monoclinic Fe₃Pd (space group C2/m, monoclinic) was studied in MACE-MPA-0 (machine-learned potential) (remark: not the ground state), where its average volume per atom equals 13.2 Å³/atom. In the lab, Fe3Pd (Pm-3m) shows a volume of 13.91 Å³/atom (diffraction).

Within PET-MAD-S 1.6+D3(BJ) (machine-learned potential), tetragonal ordered Sc₀.₈In₀.₂N (space group I4/mmm, tetragonal) is found to have a ΔEf of -1.84 eV atom⁻¹.

orthorhombic CSi₂O₆ (space group C222, orthorhombic) was studied in DFT-PBE (remark: without LO-TO splitting), where its highest Γ-point phonon frequency equals 1238 cm^-1.

monoclinic PdIrGeSi (space group Pm, monoclinic) was studied in PET-OMat-S (machine-learned potential) (remark: without LO-TO splitting), where its highest Γ-point phonon frequency equals 376 cm^-1.

tetragonal magnesium chromite (MgCr₂O₄) (space group I4₁/amd, tetragonal) ((001) biaxial strain, ε = +1%) was studied in DFT-PBEsol, where its electron effective mass equals 0.92 m_e.

RbMnH3 (space group Pm-3m) was studied in DFT (r2SCAN), where its ΔEf equals -0.14 eV atom⁻¹.

monoclinic WZrO₅ (space group Pm, monoclinic) ((100) biaxial strain, ε = -4.5%) was studied in DFT-PBEsol (remark: doubtful), where its energy difference ΔE with respect to the unstrained lattice equals 38.78 meV/atom.

hexagonal VMoCo₂Sb₄ (space group P6̄m2, hexagonal) was studied in PET-OMat-S (machine-learned potential), where its frequency of the lowest Γ-point optical mode (negative values denote imaginary frequencies) equals 78.14 cm^-1.